First-principles data

Crystal, Symmetry, Case, expt., Theory, Remark, Highest optical phonon frequency at Γ [cm^-1]
rhombohedral YNaOS, "R-3m, no. 166", cell parameters taken from YAgOS, -, r²SCAN, without LO-TO splitting, 529
rhombohedral ordered Ga0.5Al0.5As0.5Sb0.5, "R3m, no. 160", "[11-20], [0001] shear strain component = +4.5%", -, r²SCAN, without LO-TO splitting, 364
orthorhombic AuInPd2, "Pmm2, no. 25", -, -, GGA-PBEsol, without LO-TO splitting, 185
trigonal Sn3Pb3Si2, "P3m1, no. 156", (0001)-plane biaxial strain: +1%, -, GGA-PBEsol, without LO-TO splitting, 396
cubic PdCu4Bi, "F-43m, no. 216", cell parameters taken from PdCu4Sb, -, PET-OMAD-S (machine-learned potential), without LO-TO splitting, 328
tetragonal Sc2CuAg, "P4/mmm, no. 123", -, -, MACE-MPA-0 (machine-learned potential), without LO-TO splitting, 183
monoclinic ordered PtZr0.5Ti0.5S2Se2, "C2/m, no. 12", -, -, SevenNet-0+D3(BJ) (machine-learned potential), without LO-TO splitting, 305
monoclinic Ca2N2S, "C2/c, no. 15", -, -, GGA-PBEsol, without LO-TO splitting, 1577
cubic Zn2Si, "Fm-3m, no. 225", (001)-plane biaxial strain: -2%, -, r²SCAN, without LO-TO splitting, 256
monoclinic Ba3Sr2SnS6, "C2, no. 5", -, -, GGA-PBEsol, without LO-TO splitting, 239
orthorhombic InScAl3Sb5, "Imm2, no. 44", -, -, r²SCAN, without LO-TO splitting, 326
trigonal HfTi2MoN4, "P3m1, no. 156", -, -, GGA-PBEsol, without LO-TO splitting, 669
cubic Mn2CoGe, "F-43m, no. 216", -, -, MACE-MPA-0 (machine-learned potential), without LO-TO splitting, 241
GeBi2Te4, R-3m, -2.4% uniaxial strain along [1-100], "unstrained GeBi2Te4 (R-3m): highest zone-centre phonon = 152 cm⁻¹ (single crystal, 300 K, Raman scattering)", r2SCAN+rVV10, without LO-TO splitting, 156
tetragonal AgCuMgSnTe4, "I-4, no. 82", uniaxial [001] strain of +1%, -, MACE-MPA-0 (machine-learned potential), without LO-TO splitting, 226
monoclinic Li2CaCd2Te4, "C2/m, no. 12", -, -, r²SCAN, without LO-TO splitting, 248